{"compound": "InGaAlAs3", "space_group": "Imm2", "system": "(010) surface, 8.3 Å film", "method": "DFT-PBE", "theoretical E_g [eV]": 1.08}
{"compound": "GaAlO3", "space_group": "R3c, rhombohedral", "system": "(11-20) facet, 4.9-Å-thick slab", "method": "DFT-PBEsol", "mean nearest-neighbour distance [Å]": 1.835, "slab thickness between the outermost nuclei [Å]": 4.261, "shortest interatomic contact [Å]": 1.758}
{"compound": "TaWS4", "space_group": "Cm", "system": "sheet, 2 layers", "method": "MS2", "density of states N(E) averaged over approximately E_F ± 0.2 eV [states/eV per atom]": 0.422}
{"compound": "skippenite (Bi2Se2Te)", "space_group": "R-3m", "system": "sheet, 2 layers", "method": "DFT (LDA)", "theoretical E_g (direct) [eV]": 0.636, "experimental value": "bulk Bi2Se2Te (alloy, R-3m): band gap = 0.25 eV (ARPES at 10-80 K)"}